At the HSE level, Li3La7Fe2O16 (space group Cm) shows a calculated Eg (direct) of 3.37 eV and a calculated fundamental gap including spin–orbit effects of 3.31 eV.
According to HSE, strontianite (strontium carbonate) (space group Pnma) has a calculated Eg (direct) of 6.50 eV, a theoretical density of 3.74 g/cm³ and a formation energy with respect to competing phases of -461 meV/atom. In experiments on SrCO3 (Pnma), the density is 3.8 g/cm³ (strontianite).
At the HSE level, Li2CdSnTe4 (space group I-4) shows a calculated Eg (direct) of 1.95 eV.
According to HSE, RbZn4P3 (space group P4/mmm) has a calculated Eg (direct) of 0.99 eV.
At the HSE level, Zn5In2Te8 (space group C2) shows a calculated Eg (direct) of 1.78 eV.
According to HSE, C3A (space group R-3) has a calculated Eg (direct) of 5.23 eV.
At the HSE level, skutterudite Sn3Ir2S3 shows a calculated Eg (direct) of 1.37 eV.
At the HSE level, Zn3SeS2 (space group Cc) shows a calculated Eg (direct) of 2.90 eV, a calculated fundamental gap including spin–orbit effects of 2.83 eV, a theoretical density of 4.48 g/cm³ and a formation energy with respect to competing phases of 6 meV/atom.
According to HSE, CrPTe3 (space group C2/m) has a calculated Eg (direct) of 0.59 eV.
According to HSE, strontium gallate (space group P2_1/m) has a calculated Eg (direct) of 4.97 eV and a calculated fundamental gap including spin–orbit effects of 4.97 eV. In experiments on SrGa2O4 (phase not stated), the optical gap is 4.7 eV (optical absorption).
At the HSE level, SrGa2Se2S2 (space group Cccm) shows a calculated Eg (direct) of 3.31 eV and a calculated fundamental gap including spin–orbit effects of 3.21 eV.
At the HSE level, Ga2BiP (space group I-42d) shows a calculated Eg (direct) of 0.55 eV.
At the r²SCAN level, Ba2GeAs2 (space group P2_1/c) shows a calculated Eg (direct) of 0.93 eV.
According to HSE, Ag2CuTaTe4 (space group P-42m) has a calculated Eg (direct) of 2.23 eV.
According to r2SCAN+U, schafarzikite-type NiSb2O4 has a calculated Eg (direct) of 2.44 eV.
At the HSE level, Zn3Te2Se (space group Cc) shows a calculated Eg (direct) of 2.08 eV, a theoretical density of 5.44 g/cm³ and a formation energy with respect to competing phases of 14 meV/atom.
At the HSE level, InSe (space group I4/mmm) shows a calculated Eg (direct) of 1.38 eV and a calculated fundamental gap including spin–orbit effects of 0.08 eV. In the lab, InSe (hexagonal layered) shows a smallest direct gap of 1.4 eV. In the lab, InSe (phase not stated) shows a band gap of 1.26 eV.
At the r2SCANh level, Pb2Ti3O8 (space group P2_1/m) (no spin) shows a calculated Eg (direct) of 3.63 eV and a theoretical density of 6.20 g/cm³.
According to HSE, Ca2ZnN2 (space group I4/mmm) has a calculated Eg (direct) of 1.97 eV. Measurements on it find a smallest direct gap of 1.9 eV (crystalline Ca2ZnN2, powder).
According to HSE, TlBa2TaO6 (space group Fm-3m) has a calculated Eg (direct) of 4.19 eV and a calculated fundamental gap including spin–orbit effects of 3.87 eV.
At the HSE06+D3 level, Sc2TeS2 (space group Immm) shows a calculated Eg (direct) of 2.00 eV, a theoretical density of 3.93 g/cm³ and a formation energy with respect to competing phases of 43 meV/atom.
At the HSE level, CsGdSiS4 (space group P2_12_12_1) shows a calculated Eg (direct) of 3.96 eV.
At the HSE level, Mg2ZnO3 (space group Immm) shows a calculated Eg (direct) of 5.38 eV, a theoretical density of 4.75 g/cm³ and a formation energy with respect to competing phases of 40 meV/atom.
According to HSE, TaO(PO4) (space group Pnma) has a calculated Eg (direct) of 4.62 eV, a calculated fundamental gap including spin–orbit effects of 4.58 eV, a theoretical density of 4.76 g/cm³ and a formation energy with respect to competing phases of -180 meV/atom.
At the HSE level, AgCuZnGeTe4 (space group I-4) shows a calculated Eg (direct) of 1.01 eV, a theoretical density of 5.85 g/cm³ and a formation energy with respect to competing phases of -3 meV/atom.
At the HSE level, KGaTe2 (space group I-42d) shows a calculated Eg (direct) of 2.20 eV, a theoretical density of 4.08 g/cm³ and a formation energy with respect to competing phases of 35 meV/atom.
At the HSE level, tetragonal sodium metatantalate shows a calculated Eg (direct) of 4.27 eV. As measured, NaTaO3 (perovskite, Pnma) has a band gap of 4.0 eV (powder, solid-state synthesis at 850 °C).
At the HSE level, Sr2NCl (space group R-3m) shows a calculated Eg (direct) of 2.88 eV.
At the HSE level, La6WO12 (space group R-3) shows a calculated Eg (direct) of 4.63 eV and a calculated fundamental gap including spin–orbit effects of 4.49 eV.
At the r2SCANh level, barium yttrium oxide (space group Pnma) shows a calculated Eg (direct) of 4.68 eV, a theoretical density of 5.80 g/cm³ and a formation energy with respect to competing phases of -30 meV/atom.
At the HSE06+D3 level, diantimony trioxide (space group Pccn) shows a calculated Eg (direct) of 2.72 eV, a theoretical density of 6.14 g/cm³ and a formation energy with respect to competing phases of -20 meV/atom. Measurements on it find a band gap of 3.32 eV (powder, UV-Vis diffuse reflectance) and a density of 5.67 g/cm³ (valentinite).
According to HSE, AZTS (space group I-4) has a calculated Eg (direct) of 1.69 eV, a calculated fundamental gap including spin–orbit effects of 1.68 eV, a theoretical density of 4.71 g/cm³ and a formation energy with respect to competing phases of -18 meV/atom. Experimentally, Ag2ZnSnS4 (I-4) has a density of 4.822 g/cm³ (pirquitasite, X-ray density, natural mineral).